First-principles data

* OsRb2Br6 [Fm-3m]: DFT (PBEsol) magnetic moment 0.22 μB/atom
* CdI2-type FeBr2 [P-3m1]: r2SCAN meta-GGA magnetic moment 1.33 μB/atom; vs experiment: saturation moment per atom = 1.416 μB (in a saturating field, 4.2 K, magnetization above the metamagnetic transition at 3.15 T)
* CrTaC2 [R-3m]: SCAN magnetic moment 0.56 μB/atom
* VHfS2Se2, sheet: DFT (PBEsol) magnetic moment 0.18 μB/atom